crystal  symmetry  case  functional  remark  result  measured
calcium cadmium oxide (CaCdO2)  P4/mmm, No. 123  m/n superlattice, m = 1, n = 1  DFT-HSE06  -  calculated VBM–CBM gap 1.79 eV  Cd0.5Ca0.5O (alloy, Fm-3m): optical gap 2.83 eV
ordered GeSe0.25S0.25Te0.5  Pm, No. 6  m/n superlattice, m = 1, n = 1  LAK  doubtful: it includes the strain energy of another functional's geometry  formation enthalpy 0.00 eV/atom  -
intermetallic AgPtCu2  P2/c, No. 13  m/n superlattice, m = 4, n = 4  PET-OMat-S (machine-learned potential)  -  formation enthalpy -0.01 eV/atom  -
CaCo2SiGe  I4mm, No. 107  -  DFT-r2SCAN  -  formation enthalpy -0.50 eV/atom  -
yttrium bismuth indium oxide (YBiIn2O6)  P-6m2, No. 187  m/n superlattice, m = 2, n = 2  mBJ  -  harmonic average of the effective mass of holes over crystal directions 2.132 m0  -
Sr2H2O2ClBr  P3m1  -  DFT-PBEsol  -  harmonic average of the effective mass of holes over crystal directions 1.322 m0; Hill-averaged shear modulus GH 15.44 GPa; Hill-averaged Young's modulus 40.89 GPa; elastic modulus C11 67.84 GPa; elastic modulus C12 31.75 GPa; elastic modulus C13 21.99 GPa  -
nickel iridium germanide (NiIrGe2)  Pmc2_1, No. 26  m/n superlattice, m = 1, n = 1  LAK  -  DOS within ~0.4 eV of EF 0.300 states/eV per atom  -
hafnium titanium arsenide (HfTiAs)  I4/mmm, No. 139  m/n superlattice, m = 1, n = 1  MS1  -  DOS within ~0.4 eV of EF 0.714 states/eV per atom  -
TiCo2AsP  P3m1, No. 156  m/n superlattice, m = 1, n = 1  SevenNet-l3i5 (machine-learned potential)  -  mean atomic volume 14.0 Å³/atom  -
gold indium antimonide (AuIn4Sb)  R-3m, No. 166  -  v2-sregTM  -  calculated VBM–CBM gap 0.00 eV  -
V4W2MnFe  Pmm2  -  DFT-PBEsol  -  DOS within ~0.4 eV of EF 0.746 states/eV per atom; spin polarization ratio near the Fermi energy 4.98 %; largest atomic spin magnetic moment 0.232 μ_B  -
NbNi2  Immm  -  WC  -  formation enthalpy -0.27 eV/atom  -